Calculated properties

SevenNet-0 (machine-learned potential) predicts that MnNiAl2 [P4/mmm, No. 123] has a volume of 12 Å³ per atom.
DFT (PBE) gives CrTiCN [Pmmm, No. 47] (+1.2% (001) biaxial strain) a volume of 10 Å³ per atom.
DFT (PBE) gives TaNb3C4 [P-6m2, No. 187] a volume of 13 Å³ per atom.
DFT (PBEsol) gives PbTe [Fm-3m, No. 225] (under 4 GPa) a volume of 31 Å³ per atom. Experiment gives PbTe (Fm-3m) at ambient pressure a volume of 33.36 Å³/atom (120 K, diffraction).